First-principles data

PET-OMat-S (machine-learned potential) run on GeSi2N4 (space group Pm) finished: V/N = 11 Å³/atom
PET-OMAD-S (machine-learned potential) run on Zn3Se2S (space group Imm2) finished: formation energy = -0.7 eV atom⁻¹
MS2 run on Sc2AlBN4 (space group Cm), in the Ga2AlBN4 lattice finished: calculated smallest direct gap = 2.237 eV
WC run on C11b Cr2Al finished: near-Fermi-level density of states (DOS, window half-width ≈ 0.2 eV) = 0.852 states/eV per atom, Fermi velocity averaged over the Fermi surface = 2.760 10⁵ m/s
r²SCAN run on NbGa2 (space group P6222) (remark: doubtful: the cell is unstable against strain in DFT) finished: elastic modulus C11 = 178.9 GPa, elastic modulus C12 = 80.89 GPa, elastic modulus C13 = 80.01 GPa, elastic modulus C33 = 316.0 GPa, elastic modulus C44 = -42.73 GPa
PBE run on TaNbO5 (space group Pm) finished: V/N = 14 Å³/atom
PBEsol run on Sn2Si3Ge5 (space group I-4m2), -1.5% biaxial strain in the (100) plane finished: total energy per atom referenced to zero strain = 4.628 meV per atom, average in-plane stress (tensile positive) = -2.051 GPa
r²SCAN run on Y2Sc2AlInN6 (space group P2/m), -4.5% biaxial strain in the (001) plane finished: unit-cell edge length a = 5.421 Å, lattice parameter b = 3.148 Å, c lattice constant = 8.085 Å, calculated density = 5.941 g/cm3, average distance from each atom to its closest neighbor = 2.222 Å, min. N–1NN distance = 2.148 Å
B3LYP run on CdSnO3 (space group Cm) finished: calculated E_g = 0.4 eV [experimental value: CdSnO3 (Pnma): band gap = 3.0 eV (powder)]
WC run on TeMoO6 (space group P4/mmm) (remark: doubtful) finished: near-Fermi-level density of states (DOS, window half-width ≈ 0.2 eV) = 0.124 states/eV per atom
rev-vdW-DF2 run on InGaAlP3 (space group Cm), (100) biaxial strain, ε = -1.6% finished: average electron effective mass = 0.35 m_0
PBEsol run on Fe3CoPt3Ni (space group P2/m) finished: V/N = 13 Å³/atom